Calculated properties

Task: estimate the r2SCAN meta-GGA result for Au1 La2 Li1 O2 Te2 in No. 115 (remark: without LO-TO splitting).
Answer: top optical phonon 408 cm⁻¹

Q: What does DFT-LDA give for HfNb intermetallic in No. 11?
A: The density of states within about 0.2 eV of the Fermi level is 1.386 states/eV per atom and the mean Fermi velocity is 2.855 10⁵ m/s.

Task: estimate the M06-SX result for Pb3O4 (trilead tetraoxide) in No. 55 (+1.5% biaxial strain in the (100) plane).
Answer: calculated band gap 2.08 eV
Experiment gives unstrained Pb3O4 (P42/mbc) a band gap of 2.1 eV (powder, optical).

Q: What does r2SCAN meta-GGA give for CoAl5 intermetallic in No. 123?
A: The density of states within about 0.2 eV of the Fermi level is 0.372 states/eV per atom, the Drude plasma energy (mean over directions) is 6.622 eV, the Drude plasma energy (in the basal plane) is 7.126 eV, the Drude plasma energy (along c) is 5.477 eV, the resistivity times mean free path, ρλ (mean over directions) is 9.909 10⁻¹⁶ Ω m² and the resistivity times mean free path, ρλ (in the basal plane) is 8.780 10⁻¹⁶ Ω m².

Q: What does PET-OMat-S (machine-learned potential) give for Mn3ZnN antiperovskite?
A: The energy of formation is -0.27 eV per atom.

Task: estimate the DFT-LDA result for CoPt3 intermetallic in No. 221.
Answer: density of states within about 0.2 eV of the Fermi level 1.464 states/eV per atom, mean Fermi velocity 3.038 10⁵ m/s, spin polarisation near the Fermi level -40.99 % and largest spin moment on one atom 1.989 μB
Experiment gives it an ordered moment of 1.64 μB (for Co, polarized neutron diffraction).

Q: What does PET-OMat-S (machine-learned potential) give for IrCuAl2 intermetallic in No. 67?
A: The volume is 13.6 Å³ per atom.

Task: estimate the r²SCAN+rVV10 result for O3 Pd1 Te1 in No. 11 (+1% biaxial strain in the (001) plane, other dimensions held).
Answer: mean distance to the nearest neighbour 1.928 Å, shortest distance from Te to its first shell of neighbours 1.887 Å and longest distance from Te to its first shell of neighbours 1.960 Å

Q: What does DFT (PBEsol) give for BaAu2Al3 intermetallic in No. 191 (remark: without LO-TO splitting)?
A: The top optical phonon is 300 cm⁻¹.

Q: What does r2SCAN meta-GGA give for AuNi intermetallic in No. 221?
A: The lattice constant a is 3.029 Å, the density is 15.27 g/cm³ and the mean distance to the nearest neighbour is 2.623 Å.

Task: estimate the r2SCAN meta-GGA result for Y2Co2Ga intermetallic in No. 71.
Answer: volume 18.1 Å³ per atom

Q: What does WC give for ordered Mg0.5Zn0.5Se in No. 115 (+1.5% biaxial strain in the (001) plane)?
A: The volume is 25.2 Å³ per atom.

Task: estimate the PET-OMat-S (machine-learned potential) result for ordered Hf0.75Zr0.25 in No. 187.
Answer: shear modulus (Hill average) 52.65 GPa, Young's modulus (Hill average) 134.7 GPa, elastic constant C11 172.1 GPa, elastic constant C12 60.79 GPa, elastic constant C13 63.76 GPa and elastic constant C33 197.7 GPa

Task: estimate the SCAN result for Ni2MgSb (nickel magnesium antimonide) in No. 225.
Answer: volume 14.0 Å³ per atom
In experiments on Ni2MgSb (Fm-3m), the volume is 13.84 Å³/atom (diffraction).

Q: What does MACE-MPA-0 (machine-learned potential) give for Ba2 Cl1 O3 Sc1 in No. 129?
A: The volume is 19.6 Å³ per atom.

Q: What does PET-OMat-S (machine-learned potential) give for Sc3In2Al2N7 (scandium indium aluminum nitride) in No. 166 (-1% biaxial strain in the (0001) plane)?
A: The energy relative to the unstrained cell is 3.336 meV/atom and the mean in-plane stress, positive in tension is -4.894 GPa.

Task: estimate the r2SCAN meta-GGA result for Ti3Mo2Al intermetallic in No. 123.
Answer: density of states within about 0.2 eV of the Fermi level 0.931 states/eV per atom, Drude plasma energy (mean over directions) 5.156 eV, Drude plasma energy (in the basal plane) 6.003 eV, Drude plasma energy (along c) 2.771 eV, resistivity times mean free path, ρλ (mean over directions) 8.302 10⁻¹⁶ Ω m² and resistivity times mean free path, ρλ (in the basal plane) 6.073 10⁻¹⁶ Ω m²

Q: What does DFT (PBEsol) give for Al3 N1 P2 in No. 186?
A: The bulk modulus is 103 GPa.

Q: What does HISS give for MnZn3Se4 (manganese zinc selenide) in No. 111?
A: The hole mass (harmonic mean over directions) is 0.406 m_e and the largest spin moment on one atom is 4.574 μB.

Task: estimate the SCAN+rVV10 result for ZrTaRu2 intermetallic in No. 123.
Answer: volume 16.3 Å³ per atom

Task: estimate the MS0 result for TiNbSe4 (titanium niobium selenide) in No. 10 (remark: doubtful: it includes the strain energy of another functional's geometry).
Answer: energy of formation -0.98 eV per atom

Q: What does MGGAC give for MnNi2O6 (manganese nickel oxide) in No. 162?
A: The calculated band gap is 1.33 eV.

Task: estimate the AM05 result for Ca2 Pb1 Se2 Sr1 Te2 in No. 10.
Answer: energy of formation -1.42 eV per atom

Q: What does r2SCAN meta-GGA give for Ge1 Mg2 Se4 in No. 227 (at 1.5 GPa)?
A: The lowest optical phonon at the zone centre (negative if imaginary) is 65.88 cm⁻¹.